Hf3TiO8 (space group C2/m) | DD-RSH-CAM+SOC | theoretical band gap: 5.56 eV
InAlBP3 (space group Cm) | HSE06 hybrid DFT | theoretical band gap: 1.29 eV
LiGaI₄ (space group I4̄) | DFT (PBEsol) (remark: doubtful: it relaxed to a cell whose proportions differ from the given one's by over 8%) | theoretical band gap: 2.53 eV
PrNi₂SiGe (space group Cmcm) | HSE06 hybrid DFT (remark: not the ground state) | theoretical band gap: 0.00 eV
CdZn₄Se₄Te (space group Imm2) | DFT (PBEsol) | theoretical band gap: 0.62 eV
PtTe (space group R3̄m), +2.4% uniaxial strain along [1-100] | vdW-DF3-opt1 | theoretical band gap: 0.00 eV; vs measured: unstrained PtTe (R-3m): band gap 0 eV (a metal, no gap)
BaNb2O6 (space group C2/m), -0.8% uniaxial strain along [001] | rev-vdW-DF2 | theoretical band gap: 3.48 eV; vs measured: unstrained BaNb2O6 (C2221): band gap 3.84 eV (powder, diffuse reflectance)
WNb (space group Fd3̄m), on the lattice of TaNb | HSE12s | theoretical band gap: 0.00 eV
NaAgSeTe₂ (space group C2/c) | GW (G0W0 from r2SCAN) (remark: doubtful) | theoretical band gap: 0.53 eV
Ti₂Hf₂CN₃ (space group Imm2) | HSE12+SOC | theoretical band gap: 0.00 eV
MnGaSn (space group I4mm), +0.5% biaxial strain in the (001) plane | HSE06 hybrid DFT | theoretical band gap: 0.00 eV
In₃Ga₂As₅ (space group Imm2) | mTASK | theoretical band gap: 0.77 eV
Mg4HgS2Se3 (space group R3m), +2.4% shear strain between [11-20] and [0001] | M06-SX | theoretical band gap: 1.90 eV
KTaO3 (space group Pm-3m) | QSGW | theoretical band gap: 4.58 eV; vs measured: band gap 3.5 eV (powder, diffuse reflectance)
SrMgAl₄ (space group Cmmm) | HSE06 hybrid DFT | theoretical band gap: 0.00 eV
InAl₅N₆ (space group P31m) | HSE12s | theoretical band gap: 4.54 eV
Ir₂Cu₂Ni (space group C2/m) | HSE06 hybrid DFT | theoretical band gap: 0.00 eV
ZnGa₂GeN₄ (space group Pmm2), on the lattice of ZnGa2SnN4 | mBJ | theoretical band gap: 1.10 eV; vs measured: unstrained ZnGa2GeN4 (alloy, P63mc): band gap 3.02 eV
rock-salt SrO (space group Fm-3m) | LDA (VWN) | theoretical band gap: 3.16 eV; vs measured: band gap 5.8 eV
In3AlP3Sb (space group Pmm2), +3% biaxial strain in the (100) plane | HSE06 hybrid DFT | theoretical band gap: 0.72 eV
LiScC (space group F-43m) | QSGW | theoretical band gap: 2.05 eV
RbKCl2F2 (space group Cmcm) | DFT-LDA | theoretical band gap: 2.74 eV
YCuSn (space group P6₃mc) | HISS | theoretical band gap: 0.00 eV
TiSe₂ (space group P6₃mc), +0.8% biaxial strain in the (0001) plane | HSE06+D3(BJ) | theoretical band gap: 0.00 eV; vs measured: unstrained TiSe2 (1T, normal (undistorted) phase, P-3m1): band gap 0.08 eV (single crystal, ARPES)